Crystal; Space group; Method; Result; expt.
Br₂I₄PuRb₂; C2/m; r2SCAN+rVV10 shifted to the HSE06 gap; "refractive index at 589 nm for light polarized at 53° to a 2.11; n(589 nm) at 14° from c 2.26; refractive index at 589 nm for light polarized at 7° to b 2.53"; -
RbSn2BrCl4; I4/mcm; r2SCAN+rVV10 shifted to the HSE06 gap; "index of refraction at 589 nm for light polarized perpendicular to the c-axis 2.24; refractive index along the c axis at 589 nm 2.04"; -
Ba₂NiNpS₅; Cmc2₁; r2SCAN+rVV10 shifted to the HSE06 gap; "refractive index at 589 nm for light polarized along a 2.94; n (E ∥ b, λ = 589 nm) 2.64; refractive index along the c axis at 589 nm 2.49"; -
Cu₃InS₄Ti; P2₁/m; r2SCAN shifted to the HSE06 gap; "n (E ∥ b, λ = 589 nm) 2.95; refractive index at 589 nm for light polarized nearly perpendicular to the ab plane 2.98; refractive index at 589 nm for light polarized at 9° to a 3.33"; -
Rb2CdHf3O8; R3m; r2SCAN shifted to the HSE06 gap; "index of refraction at 589 nm for light polarized perpendicular to the c-axis 1.87; refractive index along the c axis at 589 nm 1.73"; -
C₆H₁₀N₂Na₂O₁₀S₂Zn; P2₁/c; r2SCAN+rVV10 shifted to the HSE06 gap; "n (E ∥ b, λ = 589 nm) 1.56; refractive index at 589 nm for light polarized at 46° to a 1.59; n(589 nm) at 38° from c 1.65"; -
As₄Ba₂PaSc; P2/m; r2SCAN+rVV10 shifted to the HSE06 gap; "n(589 nm) at 47° from c 3.36; n (E ∥ b, λ = 589 nm) 3.74; refractive index at 589 nm for light polarized at 29° to a 4.22"; -
Pb2O(SO4); C2/m; r2SCAN shifted to the HSE06 gap; "refractive index at 589 nm nearly normal to the bc plane 1.96; n (E ∥ b, λ = 589 nm) 1.99; n(589 nm) at 5° from c 2.03"; refractive index 2.036 (visible-light mineral optics)
BiBrCdS₂; C2/m; r2SCAN shifted to the HSE06 gap; "n(589 nm) at 37° from c 2.77; refractive index at 589 nm for light polarized at 38° to a 3.03; n (E ∥ b, λ = 589 nm) 3.15"; -
Bi₂Se₅Sr₂; P-3m1; r2SCAN+rVV10 shifted to the HSE06 gap; "index of refraction at 589 nm for light polarized perpendicular to the c-axis 3.91; refractive index along the c axis at 589 nm 3.39"; -
AgF₄Li₂; C2/c; r2SCAN shifted to the HSE06 gap; "n (E ∥ b, λ = 589 nm) 1.54; refractive index along the c axis at 589 nm 1.66; n(589 nm) for E ⊥ bc 1.84"; -
Be₂Cl₆Mn; C2/c; r2SCAN+U shifted to the HSE06 gap; "n (E ∥ b, λ = 589 nm) 1.70; n(589 nm) at 42° from c 1.70; refractive index at 589 nm for light polarized at 18° to a 1.71"; -
Al₂As₂Ga₂O₉; Pbam; r2SCAN shifted to the HSE06 gap; "refractive index at 589 nm for light polarized along a 1.88; n (E ∥ b, λ = 589 nm) 1.89; refractive index along the c axis at 589 nm 1.90"; -
arsenic triiodide; R-3; r2SCAN+rVV10 shifted to the HSE06 gap; "index of refraction at 589 nm for light polarized perpendicular to the c-axis 3.28; refractive index along the c axis at 589 nm 3.08"; refractive index 2.59 (hexagonal, at 589 nm, in the basal plane, approximate), refractive index 2.23 (hexagonal, at 589 nm, along c, approximate)
Al₂BiLaO₆; Imm2; r2SCAN shifted to the HSE06 gap; "refractive index at 589 nm for light polarized along a 2.22; n (E ∥ b, λ = 589 nm) 2.22; refractive index along the c axis at 589 nm 2.19"; -
Cu₃(PO₄)₂·H₂O; C2/c; r2SCAN shifted to the HSE06 gap; "refractive index at 589 nm for light polarized nearly perpendicular to the ab plane 1.75; refractive index at 589 nm for light polarized at 8° to a 1.85; n (E ∥ b, λ = 589 nm) 1.89"; -
BaSiO3; P-1; r2SCAN shifted to the HSE06 gap; "refractive index at 589 nm for light polarized at 33° to b 1.68; refractive index at 589 nm for light polarized nearly perpendicular to the ab plane 1.68; refractive index at 589 nm for light polarized at 48° to a 1.69"; -
NaNd4N2I7; Pna21; r2SCAN+rVV10 shifted to the HSE06 gap; "refractive index at 589 nm for light polarized along a 2.25; n (E ∥ b, λ = 589 nm) 2.32; refractive index along the c axis at 589 nm 2.34"; -
NaHoCl4; P2/c; r2SCAN+rVV10 shifted to the HSE06 gap; "refractive index at 589 nm for light polarized at 38° to a 1.71; n (E ∥ b, λ = 589 nm) 1.73; n(589 nm) at 39° from c 1.74"; -
C₁₂H₁₀N₂S₆; P-1; r2SCAN+rVV10 shifted to the HSE06 gap; "refractive index at 589 nm for light polarized at 39° to b 1.67; refractive index at 589 nm for light polarized at 41° to a 2.01; n(589 nm) at 33° from c 2.31"; -
C13H16O4S; P21; r2SCAN+rVV10 shifted to the HSE06 gap; "n (E ∥ b, λ = 589 nm) 1.67; n(589 nm) at 23° from c 1.72; refractive index at 589 nm for light polarized at 35° to a 1.84"; -
F₆GeLiNa; P312; r2SCAN shifted to the HSE06 gap; "index of refraction at 589 nm for light polarized perpendicular to the c-axis 1.39; refractive index along the c axis at 589 nm 1.38"; -
K2Zn3SiAs4; C222; r2SCAN shifted to the HSE06 gap; "refractive index at 589 nm for light polarized along a 3.42; n (E ∥ b, λ = 589 nm) 2.94; refractive index along the c axis at 589 nm 3.42"; -
C18H16Cl2; P-1; r2SCAN+rVV10 shifted to the HSE06 gap; "n(589 nm) at 46° from c 1.70; refractive index at 589 nm for light polarized at 34° to b 1.85; n(589 nm) at 58° from c 2.11"; -